First-principles data

MACE-MPA-0 (machine-learned potential) run on trigonal Cs₄BaNa₇ [#164] finished: enthalpy of formation = 0.04 eV/atom
PBEsol run on monoclinic ordered Hf₀.₅Ti₀.₅O₂ [#12] finished: enthalpy of formation = -3.38 eV/atom [observed: HfTiO4 (orthorhombic alpha-PbO2 type, disordered, Pbcn): formation enthalpy -2034 kJ/mol, or -3.513 eV/atom (powder, 298 K, oxide-melt solution calorimetry with tabulated oxide enthalpies)]
LDA run on BiCuSeO [P4/nmm] (remark: doubtful: it includes the strain energy of another functional's geometry) finished: enthalpy of formation = -0.77 eV/atom
SCAN run on tetragonal Fe₃Co₂Ni₃ [#115] (remark: doubtful: it includes the strain energy of another functional's geometry) finished: enthalpy of formation = -0.10 eV/atom
LDA run on trigonal InGaNAs [#156] (remark: doubtful: it includes the strain energy of another functional's geometry) finished: enthalpy of formation = -0.19 eV/atom
rSCAN run on tetragonal CsPbICl₂ [#123] (remark: doubtful: it includes the strain energy of another functional's geometry) finished: enthalpy of formation = -1.57 eV/atom
r²SCAN run on orthorhombic ZnSiN₂ finished: enthalpy of formation = -1.01 eV/atom
PBE run on CdHgTe2 [P3m1] (remark: doubtful: it includes the strain energy of another functional's geometry) finished: enthalpy of formation = -0.29 eV/atom